* Mo3BN5 (P1): r2SCAN meta-GGA net spin moment 0.0 Bohr magnetons per atom
* W6B (Amm2): r2SCAN meta-GGA net spin moment 0.0 Bohr magnetons per atom
* KCo3Ru4O12 (Im-3): r2SCAN+U net spin moment 0.0 Bohr magnetons per atom
* Mn2Pt (Cmmm): r2SCAN meta-GGA net spin moment 0.0 Bohr magnetons per atom
* Fe3TiO6 (Cm): r2SCAN+U net spin moment 0.4 Bohr magnetons per atom
* IrSF (R-3m): r2SCAN+rVV10 net spin moment 0.0 Bohr magnetons per atom
* L12 HfPt3 (Pm-3m): r2SCAN meta-GGA net spin moment 0.0 Bohr magnetons per atom
* LiCrB2O4(OH)2 (C2/c): r2SCAN+U net spin moment 0.0 Bohr magnetons per atom
* Ga3AlO3 (P-1): r2SCAN meta-GGA net spin moment 0.0 Bohr magnetons per atom
* LiHf4B6 (P-6m2): r2SCAN meta-GGA (remark: the magnetic order is undecided) net spin moment 0.1 Bohr magnetons per atom
* SrNiC (C2/m): r2SCAN meta-GGA (remark: the magnetic order is undecided) net spin moment 0.0 Bohr magnetons per atom
* PdRuMoO6 (P1): r2SCAN meta-GGA (remark: the magnetic order is undecided) net spin moment 0.0 Bohr magnetons per atom
* La4SbO4I (Cmmm): r2SCAN+D4 net spin moment 0.0 Bohr magnetons per atom
* sodium nitrate (P4_332): r2SCAN meta-GGA net spin moment 0.0 Bohr magnetons per atom
* SiTe2 (I-42d): r2SCAN meta-GGA net spin moment 0.0 Bohr magnetons per atom
* CuMgCrTe3 (P63mc): r2SCAN+rVV10 (remark: the magnetic order is undecided) net spin moment 0.5 Bohr magnetons per atom
* LiNbO3-type manganese metastannate: r2SCAN meta-GGA net spin moment 0.0 Bohr magnetons per atom
* Mn7Al19 (P-3m1): r2SCAN meta-GGA net spin moment 0.0 Bohr magnetons per atom
* Li6LaAs3 (R3m): r2SCAN meta-GGA net spin moment 0.0 Bohr magnetons per atom
* CrIrSi2 (P21/c): r2SCAN meta-GGA net spin moment 0.0 Bohr magnetons per atom
* BaGa3SbO5 (Cm): r2SCAN meta-GGA net spin moment 0.0 Bohr magnetons per atom
* CoPdGe (Cmcm): r2SCAN meta-GGA net spin moment 0.0 Bohr magnetons per atom
* FeRhO3 (R3c): r2SCAN+U net spin moment 0.0 Bohr magnetons per atom
* CrAgIn8 (P4mm): r2SCAN meta-GGA net spin moment 0.0 Bohr magnetons per atom
* iron(II) chloride (P-3m1): r2SCAN+U+rVV10 net spin moment 0.0 Bohr magnetons per atom; vs expt.: FeCl2 (R-3m): saturation moment per atom = 1.467 μB (single crystal, in a saturating field, 4.2 K, saturation magnetisation above the metamagnetic transition)
* TiGe3 (P-1): r2SCAN meta-GGA net spin moment 0.0 Bohr magnetons per atom
* AgIn2O2(OH)4 (P-1): r2SCAN+rVV10 net spin moment 0.0 Bohr magnetons per atom
* CuAuGeSe3 (Iba2): r2SCAN+rVV10 net spin moment 0.0 Bohr magnetons per atom
* Cs4Ag2VPS8 (P1): HSE06 hybrid DFT net spin moment 0.0 Bohr magnetons per atom
* MnAuNbS4 (Cm): r2SCAN+rVV10 net spin moment 0.0 Bohr magnetons per atom
* Mn2Fe5GaN8 (Cmm2): r2SCAN meta-GGA net spin moment 0.2 Bohr magnetons per atom
* V6RuTl (Pm-3): r2SCAN meta-GGA net spin moment 0.0 Bohr magnetons per atom